When cobalt aluminide (CoAl) (No. 166) (spins ferromagnetic) is calculated with DFT (LDA), the magnetic moment per atom is 0.22 Bohr magnetons per atom.
We ran AM05 on Sr₂BiNbO₆ (No. 87) and found that its hole effective mass mh* harmonically averaged over directions is 0.425 m0.
We ran DFT-PBE on ScInN₂ (No. 65) and found that its volume is 12.3 Å3/atom.
We ran r2SCAN+D3(BJ) on InSbSe3 (R3m) (-1.5% biaxial strain in the (0001) plane) and found that its lowest ω_opt(Γ) (< 0 if imaginary) is 43.65 1/cm.
We ran RPBE on fcc ruthenium and found that its elastic stiffness c44 is 238.6 GPa, its Poisson's ratio (Voigt–Reuss–Hill average) is 0.239, its isotropic aggregate VP is 6.662 km s⁻¹, its transverse elastic wave velocity in the polycrystal is 3.902 km s⁻¹ and its ΘD (elastic) is 534.5 K. In the lab, Ru (P63/mmc) shows a longitudinal speed of sound of 6530 m/s. In the lab, Ru (hcp, P63/mmc) shows a Poisson's ratio of 0.25 and a transverse speed of sound of 3740 m/s. In the lab, Ru (hexagonal, P63/mmc) shows a Debye temperature of 600 K (approximate).
We ran DFT-r2SCAN on CoZn₅O₆ (No. 8) (remark: not the ground state) and found that its magnetic moment per atom is 0.25 Bohr magnetons per atom.
When Tl2Y2S3O (Pm) (+2% biaxial strain in the (001) plane) is calculated with DFT-PBEsol, the maximum distance from Y to its first-shell neighbors is 2.263 Å and the out-of-plane strain normal to (001) is -1.664 %.
We ran DFT (LDA) on Sb5Sn (R32) and found that its enthalpy of formation is 0.21 eV atom⁻¹.
We ran DFT-r2SCAN on Se (P3121) (at 4.5 GPa) and found that its calculated minimum vertical band gap is 0.484 eV. When Se (β, P21/c) at ambient pressure is measured, the band gap is 1.74 eV.
We ran WC on indium monosulfide (InS) (No. 58) (remark: doubtful: it includes the strain energy of another functional's geometry) and found that its enthalpy of formation is -0.52 eV atom⁻¹. In the lab, InS (Pnnm) shows a formation enthalpy of -0.694 eV/atom (298 K).
We ran DFT-PBEsol on WTaN₂ (No. 156) and found that its volume is 12.2 Å3/atom.
When Ti₅C₂N₃ (No. 139) (+3% uniaxial strain along [001]) is calculated with DFT-PBE, the density of states N(E) averaged over approximately EF ± 0.2 eV is 0.364 states/eV per atom, the strain-induced change in total energy is 12.36 meV/atom and the uniaxial normal stress (compression negative) is 12.94 GPa.
When TaNbSb₂O₁₀ (No. 6) is calculated with DFT-r2SCAN (remark: doubtful: the result may have an error that comes from the set-up or the analysis), the average distance from the Sb site to its first coordination shell is 1.958 Å.
When CuCdNiF₆ (No. 163) is calculated with DFT-r2SCAN, the maximum local spin moment is 1.770 Bohr magnetons.
We ran HSE03 on BiSb₃STe₂Se₃ (No. 8) and found that its calculated minimum vertical band gap is 0.694 eV.
When Ge₂Si (No. 12) (-0.5% biaxial strain in the (001) plane) is calculated with GW (G₀W₀@PBEsol), the calculated minimum vertical band gap is 1.492 eV.
When a nanosheet of InGaTe₂ is calculated with WC, the calculated band gap is 1.15 eV.
When NaAgGeS₃ (No. 4) is calculated with DFT-PBE (remark: doubtful), the hole effective mass mh* harmonically averaged over directions is 1.350 m0.
We ran DFT (LDA) on In₂GaAs₃ (No. 44) and found that its lattice parameter a is 4.163 Å, its b is 12.50 Å, its c-axis length is 5.902 Å, its theoretical density is 5.668 g/cc and its average nearest-neighbour interatomic distance is 2.493 Å.
When a nanosheet of HfVSe₄ (+4% biaxial strain in its plane) is calculated with DFT-PBEsol, the work function is 5.58 eV.
We ran EAM (force field) on CoFe (R-3m) and found that its volume is 11.4 Å3/atom. In experiments on CoFe (Pm-3m), the volume is 11.66 Å³/atom (diffraction).
We ran DFT-PBE on ScNbNi₂ (No. 6) (-2.4% uniaxial strain along [100]) and found that its density of states N(E) averaged over approximately EF ± 0.2 eV is 0.727 states/eV per atom and its average electron speed at the Fermi level is 2.181 10⁵ m/s.
When a nanosheet of zinc sulphide (ZnS) is calculated with DFT-PBEsol, the E_vac − E_VBM is 6.05 eV.
We ran PET-OMAD-S (machine-learned potential) on a nanosheet of GeBiSbTe₄ (+2% biaxial strain in its plane) and found that its lowest ω_opt(Γ) (< 0 if imaginary) is 30.89 1/cm.
When MgZn2O3 (Cm) (+3.6% biaxial strain in the (100) plane) is calculated with DFT-r2SCAN, the lattice parameter a is 11.40 Å, the b is 3.374 Å, the c-axis length is 7.918 Å, the theoretical density is 4.602 g/cc, the average nearest-neighbour interatomic distance is 1.990 Å and the minimum first-shell coordination distance d_min of Zn is 1.988 Å.
When Li₃Co₄O₄F₃ (No. 139) (+2% biaxial strain in the (001) plane) is calculated with DFT (LDA), the magnetic moment per atom is 0.85 Bohr magnetons per atom.
We ran DFT-r2SCAN on lutetium tantalate (LuTaO₄) (No. 115) (remark: doubtful: it includes the strain energy of another functional's geometry) and found that its enthalpy of formation is -3.35 eV atom⁻¹.
We ran DFT-PBE on Mg₂STe (No. 156) (+2% biaxial strain in the (11-20) plane, other dimensions held) and found that its calculated minimum vertical band gap is 1.336 eV.
When SnSi3 (P3m1) (at 6 GPa) is calculated with GFN1-xTB (tight binding), the volume is 22.6 Å3/atom.
When MgZn4O5 (I-4) (-2% biaxial strain in the (001) plane) is calculated with rigid-ion Morse (force field), the strain-induced change in total energy is 2.515 meV/atom and the average in-plane stress (tensile positive) is -1.800 GPa.
We ran DFT-PBE on GaAlO3 (R3) and found that its conduction-band effective mass is 0.32 m0.
We ran DFT-r2SCAN on HfNbO₄ (No. 166) and found that its density of states N(E) averaged over approximately EF ± 0.2 eV is 1.002 states/eV per atom.